Simulation summary

Task: estimate the DFT-r2SCAN result for a rhodium dopant on a cobalt site (RhCo) (site 5 of 5) in Co5Ni3Ag2 in P3m1, trigonal (20% Rh).
Answer: electronic DOS in a window of about ±0.4 eV centered on the Fermi energy 0.813 states/eV per atom, spin polarization near EF -61.89 %, total magnetic moment per cell 10.4 μB and largest atomic spin magnetic moment 2.072 μB

Task: estimate the rev-vdW-DF2 result for a phosphorus dopant on a carbon site (PC) (site 1 of 5) in WSi4C5 in R3m, rhombohedral (20% P) (remark: doubtful: the average over energy may be far from the value at the Fermi level itself, and can even change the other way).
Answer: electronic DOS in a window of about ±0.4 eV centered on the Fermi energy 0.179 states/eV per atom

Task: estimate the DFT-PBEsol result for a neutral Ir vacancy in C15 ScIr2 in Fd-3m (24-atom cell).
Answer: electronic DOS in a window of about ±0.4 eV centered on the Fermi energy 0.798 states/eV per atom

Q: What does DFT-PBEsol give for an iron dopant on a cobalt site (FeCo) (site 3 of 3) in IrCo7Si8 in R3, rhombohedral (1 in 14)?
A: The electronic DOS in a window of about ±0.4 eV centered on the Fermi energy is 0.508 states/eV per atom.

Q: What does DFT-PBEsol give for a lithium dopant on a magnesium site (LiMg) (site 3 of 3) in Mg2Pt3Al in Cmmm, orthorhombic (1 in 12)?
A: The electronic DOS in a window of about ±0.4 eV centered on the Fermi energy is 0.214 states/eV per atom.

Q: What does HISS give for an aluminum dopant on an indium site (AlIn) in indium bismuthide (InBi) in P4/nmm, tetragonal (1 in 16)?
A: The electronic DOS in a window of about ±0.4 eV centered on the Fermi energy is 0.265 states/eV per atom.

Q: What does r²SCAN+rVV10 give for Ni substituting for Ru in MgLaRu2Ge2 in P4mm (1 in 8)?
A: The electronic DOS in a window of about ±0.4 eV centered on the Fermi energy is 0.456 states/eV per atom.

Experimentally, Fe3Ge (Pm-3m) has an ordered moment of 2.2 μB (for Fe, magnetization and Mossbauer spectroscopy).
Task: estimate the MS-B86bl result for Fe3Ge in Cmcm.
Answer: electronic DOS in a window of about ±0.4 eV centered on the Fermi energy 0.576 states/eV per atom, spin polarization near EF -13.12 % and largest atomic spin magnetic moment 2.254 μB

Q: What does BEEF-vdW give for As substituting for Sn (site 2 of 4) in La3Ru2Sn7 in P2/m (1 in 14)?
A: The electronic DOS in a window of about ±0.4 eV centered on the Fermi energy is 0.664 states/eV per atom.

Task: estimate the DFT-HSE06 result for HfCoSi in Pnma, orthorhombic.
Answer: electronic DOS in a window of about ±0.4 eV centered on the Fermi energy 0.456 states/eV per atom

Q: What does DFT (LDA) give for ordered Ba1.5Sr0.5Au3 in Amm2, orthorhombic?
A: The electronic DOS in a window of about ±0.4 eV centered on the Fermi energy is 0.458 states/eV per atom.

Task: estimate the WC result for Sc4RuInGa2 in R-3m.
Answer: electronic DOS in a window of about ±0.4 eV centered on the Fermi energy 0.471 states/eV per atom